Simulation summary

Compound  Space group  Case  lab value  Functional  Remark  Calculated energy gap [eV]
CoCaF₅  C2/m, No. 12  -  -  CAM-B3LYP  -  7.7
CoRu₇  Fm-3m, No. 225  -  -  PBEsol+SOC  -  0.0
MnLiN  Pmn2₁, No. 31  fixed LiFeN cell  -  HSE06  -  0.0
Al₂Hf₅N₃  R-3m, No. 166  -  -  r2SCAN  -  0.0
AuIn₃Sr₄N₄  I4mm, No. 107  (001)-plane biaxial strain: +0.75%  -  r2SCAN  -  0.0
Fe₂LaSrO₅  P4/mmm, No. 123  -  -  HSE06  -  0.0
ScB₃N₄  P-43m, No. 215  -  -  HSE06  -  4.2
Ta₂SrBa₃O₉  P6₃/m, No. 176  at 3 gigapascals  -  optPBE-vdW  -  4.0
Bi₃SbO₂S₄  Cm, No. 8  at 3 gigapascals  -  r2SCAN  -  1.4
C₅H₅Br₅  P2₁/c, No. 14  at 2 gigapascals  -  PBEsol0  -  5.5
Ba4O2TeSe  Amm2  on the lattice of Sr4O2TeSe  -  PBEsol  -  1.4
Al₄CoAg₅  P4/mmm, No. 123  -  -  BEEF-vdW  -  0.0
PtCa₈  Fm-3m, No. 225  fixed Ca₈Co cell  -  SG4  -  0.0
CdLi₂SiSe₃Te  Cm, No. 8  at 0.5 gigapascals  -  PBEsol  -  1.4
CdKN₃O₆  R3, No. 146  -  -  CAM-B3LYP  -  7.6
In₃Pu  Pm-3m, No. 221  -  -  r2SCAN+SOC  not the ground state  0.0
4Hb-TaSe₂  -  -2.4% [11-20] uniaxial strain  unstrained TaSe2 (2H, P63/mmc): band gap 0 eV (a metal, no gap)  HSE06+D3(BJ)  -  0.0
AgCoMo₂  Pmm2, No. 25  -  -  PBEsol  -  0.0
MnZn12  Im-3  -  -  BLYP  -  0.0
Ruddlesden-Popper Sr2TiO4  I4/mmm  +4.5% shear strain between [110] and [001]  unstrained Sr2TiO4 (Ruddlesden-Popper n=1 layered perovskite, tetragonal, I4/mmm): band gap 3.33 eV (powder, UV-Vis diffuse reflectance)  HSE06  -  3.5
SnBa₂STe₂Se  Immm, No. 71  -  -  HSE06  -  0.0
Ir₆TiZr  Fm-3m, No. 225  +1.6% [001] uniaxial strain  -  HSE06  -  0.0
V4W4Sn  Imm2  -  -  SCAN+rVV10  -  0.0
orthorhombic SnAg₃  -  -  band gap 0 eV (a metal, no gap)  r2SCAN+D3(BJ)-ATM  -  0.0